Formula & Symmetry & Case & measured & Method & Remark & Result \\
\hline
Ti$_{4}$Al$_{2}$CN & P$\bar{3}$m1, no. 164 & - & - & DFT (PBE) & - & electronic density of states near the Fermi level (within about 0.2 eV) 0.455 states/eV per atom \\
beta-molybdenum digermanide(101) surface & I4/mmm, no. 139 & 9.3 Å film & - & DFT (PBE) & - & average nearest-neighbour interatomic distance 2.654 Å; slab thickness d between the centres of the outermost atoms 8.136 Å; shortest interatomic distance 2.630 Å \\
WTiNbVO8 & Pm & - & - & DFT (PBEsol) & - & theoretical E$_{gap}$ 0.00 eV \\
Ni2In-type MnNiGe & - & substitutional gold impurity at the nickel site, 25% Au & - & AM05 & - & electronic density of states near the Fermi level (within about 0.4 eV) 0.644 states/eV per atom; spin polarization near E$_{F}$ -17.18 %; total magnetic moment per cell 12.4 μB; maximum local spin moment 3.527 μB \\
zirconium titanate (ZrTiO$_{4}$) & P2$_{1}$/m, no. 11 & (010) face, 5.8 Å film & - & DFT (r2SCAN) & - & surface formation energy 0.44 J/m^2 \\
HfTaTe$_{4}$ & P2/m, no. 10 & substitutional antimony impurity at the tellurium site (next to 2 Hf and 1 Ta), 1 in 16 & - & r2SCAN+D3(BJ) & doubtful: the cells may differ in a second way, such as a distortion that only some of them made, so their differences needn't come from the stated change & electronic density of states near the Fermi level (within about 0.4 eV) 0.399 states/eV per atom \\
Sr2FeO4 & I4/mmm & (001) surface, 12.4 Å film & - & DFT (PBE) & doubtful & electronic density of states near the Fermi level (within about 0.2 eV) 0.239 states/eV per atom; spin polarization near E$_{F}$ -40.60 % \\
MoPt$_{2}$(001) surface & Immm, no. 71 & 16.5 Å film & - & optB88-vdW & - & theoretical E$_{gap}$ 0.00 eV \\
Co & Fm-3m & - & Co (cubic close-packed (fcc), nanocrystalline, Fm-3m): ordered moment 1.8 μB (film, 21.6 nm, for Co, 300 K, SQUID magnetometry) & DFT (PBEsol) & - & electronic density of states near the Fermi level (within about 0.4 eV) 1.144 states/eV per atom; spin polarization near E$_{F}$ -61.69 %; maximum local spin moment 1.611 μB \\
SnSi$_{5}$C$_{3}$Ge$_{3}$ & Cm, no. 8 & substitutional phosphorus impurity at the germanium site (site 2 of 3), 16.7% P & - & DFT (PBE) & - & electronic density of states near the Fermi level (within about 0.4 eV) 0.183 states/eV per atom \\
HfZr$_{3}$Se$_{4}$S$_{4}$ & C2, no. 5 & - & - & PET-OMAD-S (machine-learned potential) & - & heat of formation -1.34 eV/atom \\
NbMoB$_{4}$ & P6/mmm, no. 191 & substitutional tungsten impurity at the niobium site, 1 in 4 & - & DFT (r2SCAN) & doubtful: it includes the strain energy of another functional's geometry & energy of substitution 1.86 eV \\